At the HISS level, the (11-20) surface of Ti4InGeC2 [P-6m2] (4.6 Å film) shows a work function of 3.62 eV.
At the HSE06 level, Hf3Ru2Ir intermetallic [P4/mmm] shows a density of electronic states g(E) within roughly 0.4 eV on either side of the Fermi level of 0.380 states/eV per atom.
At the r2SCAN+D3(BJ) level, RhTe6Cl3 [R-3c] shows an a-axis lattice constant of 14.40 Å and a c-axis length of 9.704 Å. In the lab, it shows a = 14.248 Å (single crystal, 293 K, single-crystal X-ray diffraction).
At the HSE06 level, a sheet of Zr2TiS3Se3 shows an ionisation energy of 6.27 eV.
According to PBE0@PBE, a two-dimensional (2D) nanosheet of SnSSe [P63mc] (1 monolayer) (remark: doubtful) has an ionisation energy of 7.23 eV.
According to r2SCAN+rVV10, Se-site vanadium (site 1 of 2) in ε-InSe [P-6m2] (1 in every 16 substituted) has a total magnetic moment per cell of 5 Bohr magnetons and a largest local spin magnetic moment μ_spin of 3.256 Bohr magnetons.
According to HSE06+D3(BJ), Nb substituting for Hf (site 3 of 4) in Hf4SSe7 [Pm] (1 in 8) has a calculated HOMO-LUMO energy gap ΔEHL of 0.000 eV.
At the r2SCAN+SOC level, the (1 1 0) facet of titanium selenide (Ti3Se) [I-4] (14.2 Å thick layer) shows a surface energy γ of 1.56 J m-2.
At the PBEsol level, a neutral Pd interstitial in PdAu2Sn2 intermetallic [C2/c] (relative to the pure elements, supercell of 30 atoms) shows a ΔEf of 0.35 eV.
At the r2SCAN level, the (1 1 0) facet of Rh4Cu intermetallic [I4/m] (12.6 Å thick layer) shows a density of electronic states g(E) within roughly 0.2 eV on either side of the Fermi level of 1.291 states/eV per atom.
According to r2SCAN, the (11-20) facet of LaRu intermetallic [P63/mmc] (7.3 Å thick layer) has a mean NN distance of 2.655 Å, a slab thickness between the outermost nuclei of 4.793 Å and a minimum interatomic distance of 2.422 Å.
At the HISS level, a (11-20)-oriented film of TiAuAl intermetallic (~11 Å thick) shows a calculated electronic band gap of 0.00 eV.
According to LDA, a neutral Sr monovacancy (8-fold site) in Sr3Fe2O4Cl2 [I4/mmm] (33-atom simulation cell) has a density of electronic states g(E) within roughly 0.4 eV on either side of the Fermi level of 0.349 states/eV per atom, a spin polarisation near the Fermi level of -61.92 %, a total magnetic moment per cell of 21.77 Bohr magnetons and a largest local spin magnetic moment μ_spin of 3.213 Bohr magnetons.
According to HISS, the (1 1 0) facet of Ba3LaAg4 intermetallic [P4/mmm] (8.3 Å thick layer) has a work function of 2.53 eV.
According to WC, the clinopyroxene NaFeGe2O6(0 0 1) surface (5.3 Å thick layer) (remark: not the ground state) has an ionisation energy of 6.32 eV.
According to PBEsol, Ta2Mo9 [P-1] (remark: doubtful: it relaxed to a cell whose proportions differ from the given one's by over 8%; without LO-TO splitting) has a maximum zone-center phonon frequency (no LO-TO splitting) of 261 cm-1.
According to r2SCAN, a neutral Sn monovacancy (11-fold site) in Ca2Au3Sn2 intermetallic [C2/m] (relative to the pure elements, supercell of 42 atoms) has a ΔEf of 2.26 eV.
At the rVV10 level, a neutral O interstitial in NiCO5 [P1] (35-atom simulation cell) shows a largest local spin magnetic moment μ_spin of 1.242 Bohr magnetons.
At the TM level, scandium selenide (Sc3Se) [Cmcm] shows a volume of 21.0 Å^3/atom.
According to HSE06, Al6PAs5 [P-4m2] has a calculated largest energy gap near the Fermi level of 2.054 eV and a calculated HOMO-LUMO energy gap ΔEHL of 2.054 eV.
At the MVS level, Nb2Sn [I4/mmm] shows a density of electronic states g(E) within roughly 0.2 eV on either side of the Fermi level of 0.444 states/eV per atom and a mean magnitude of the group velocity on the Fermi surface of 4.826 10⁵ m/s.
According to BLYP, NbMoCr4 [F-43m] has a density of electronic states g(E) within roughly 0.4 eV on either side of the Fermi level of 1.316 states/eV per atom.
According to vdW-DF3-opt2, Hf4ZrSTe9 [Cm] (remark: doubtful: it includes the strain energy of another functional's geometry) has a formation energy from the elements of -0.92 eV/atom.
According to r2SCAN, Na substituting for Si in ZrSiO4 [I41/amd] (1 in 6) has a substitutional energy of 12.09 eV.
At the PBEsol level, Sn2SeSO10 [C2] shows an ε∞ (isotropic average) of 3.374 and a direction-averaged n(0) of 1.837.
At the SevenNet-l3i5 (machine-learned potential) level, the (100) surface of V4Al3 [I4/mmm] (7.8 Å film) shows a surface energy γ of 2.09 J m-2.
At the PET-OMat-S+D3(BJ) (machine-learned potential) level, VP2S6 [R3] shows a C44 of 12.67 GPa and a Poisson's ratio (Voigt–Reuss–Hill average) of 0.151.
According to PBEsol, cobalt manganese titanium oxide (CoMn2TiO6) [R3] (remark: doubtful: the moment doesn't fit the electron count, so bands are partly filled on this k-mesh) has a largest local spin magnetic moment μ_spin of 3.548 Bohr magnetons.
According to r2SCAN, Ca5Pd4Au intermetallic [P4/mmm] has an a-axis lattice constant of 3.540 Å and a c-axis length of 17.48 Å.
According to PET-OMat-S (machine-learned potential), neutral antisite La on the Ga sublattice (site 3 of 3) in La2Pd3Ga4Sn intermetallic [P-4m2] (relative to the pure elements, supercell of 30 atoms) has a ΔEf of 1.52 eV.
According to r2SCAN, the (1 1 0) facet of Fe5Pt4Pd intermetallic [P2/m] (9.2 Å thick layer) (remark: doubtful: the cells may differ in a second way, such as a distortion that only some of them made, so their differences needn't come from the stated change) has a density of electronic states g(E) within roughly 0.2 eV on either side of the Fermi level of 0.561 states/eV per atom, a spin polarisation near the Fermi level of -58.71 % and a largest local spin magnetic moment μ_spin of 3.511 Bohr magnetons.
According to HSE12s, Ru2Co2NiAl5 [R-3m] has a calculated electronic band gap of 0.00 eV.